DFT results

Compound  Symmetry  System  Method  Remark  Result  measured
monoclinic ordered Hf₀.₂₅Ti₀.₇₅Si₀.₇₅Ge₀.₂₅  Pm, monoclinic  -  PET-OMAD-S (machine-learned potential)  -  ΔE_f -0.81 eV atom⁻¹  -
CrNbO4  I41md  -  DFT (PBE)  -  volume 11.1 Å³ per atom  -
tetragonal VMoN₂  P4/mmm, tetragonal  at 6 gigapascals  DFT (PBEsol)  doubtful  ⟨v_F⟩ 4.013 10⁵ m/s; maximum spin magnetic moment on a single atom 0.357 Bohr magnetons  -
Y3Al4N7  C2/m  -  PET-OMat-S (machine-learned potential)  -  Hill shear modulus 95.53 GPa; Hill Young's modulus E_H 236.8 GPa; Poisson's ratio (Voigt–Reuss–Hill average) 0.239; polycrystalline longitudinal sound velocity 7.583 km s⁻¹; transverse elastic wave velocity in the polycrystal 4.440 km s⁻¹; elastic Debye temperature θ_D 648.0 K  -
orthorhombic ordered PbZr₀.₅Ti₀.₅O₃  Pmm2, orthorhombic  (010) plane strained biaxially by -1.2%  DFT (LDA)  -  volume 13.0 Å³ per atom  -
orthorhombic KLaZr₂O₆  Pmm2, orthorhombic  -  DFT (r2SCAN)  -  calculated minimum vertical band gap 4.010 eV  -
tetragonal TiWO₅  I4mm, tetragonal  at 16 gigapascals  DFT (r2SCAN)  -  calculated minimum vertical band gap 1.403 eV  -
C40 vanadium disilicide  P6₂22, hexagonal  -  DFT (PBE)  -  volume 12.8 Å³ per atom  volume 12.82 Å³/atom (diffraction)
trigonal HfZrSnS₆  P3m1, trigonal  at 8 gigapascals  DFT (PBEsol)  -  electronic DOS in a window of about ±0.2 eV centered on the Fermi energy 0.450 states/eV per atom  -
orthorhombic ordered Ga₀.₂Al₀.₈P  Imm2, orthorhombic  at 1.5 gigapascals  WC  -  volume 20.2 Å³ per atom  -
trigonal GaBPSb  P3m1, trigonal  (101̄0) plane strained biaxially by -0.8%  DFT (LDA)  -  volume 18.4 Å³ per atom  -
Pb2BiNbO6  P4/mmm  at 6 GPa  DFT (r2SCAN)  -  (V − V_0)/V_0 -4.219 %  -
rhombohedral ordered MgS₀.₅Te₀.₅  R3̄m, rhombohedral  -  PET-OMat-S (machine-learned potential)  -  volume 22.1 Å³ per atom  -
ZrO2  Pca21  -  DFT (PBEsol)  -  volume 11.2 Å³ per atom  volume 11.28 Å³/atom (diffraction)
fluorite-type strontium chloride  -  -  r²SCAN+D3(BJ)-ATM  -  harmonic mean of the directional hole effective masses 1.071 mₑ  -
orthorhombic GdOI  Fddd, orthorhombic  -  PBE+U  -  net magnetization 0.00 μB/atom  -